tetragonal MnPd₄Ni₃ (I4/mmm) / PBEsol / theoretical density: 10.55 g cm⁻³ / ⟨dNN⟩: 2.597 Å / unit-cell edge length a: 3.777 Å / cell parameter along the c axis: 14.49 Å / average distance between Pd and its 12 nearest neighbours: 2.635 Å
Ti4ZnGaN2 (P-3m1), 2 + 2 superlattice / r2SCAN / theoretical density: 5.667 g cm⁻³ / ⟨dNN⟩: 2.253 Å / unit-cell edge length a: 3.007 Å / cell parameter along the c axis: 26.54 Å / average distance between Zn and its 12 nearest neighbours: 2.902 Å / average distance between Ga and its 12 nearest neighbours: 2.888 Å
tetragonal LaCoGe₃ (I4mm) / r2SCAN / theoretical density: 7.451 g cm⁻³ / ⟨dNN⟩: 2.486 Å / unit-cell edge length a: 4.338 Å / cell parameter along the c axis: 9.845 Å / average Ge nearest-neighbor distance: 2.333 Å; vs experiment: a = 4.351, c = 9.872 Å (tetragonal BaNiSn3 type, 300 K, powder X-ray diffraction)
monoclinic TiIrRh (P2/c), 2:2 superlattice / r2SCAN / theoretical density: 13.18 g cm⁻³ / ⟨dNN⟩: 2.653 Å / unit-cell edge length a: 5.387 Å / unit-cell parameter b: 7.762 Å / cell parameter along the c axis: 8.554 Å / β (conventional cell): 104.8 deg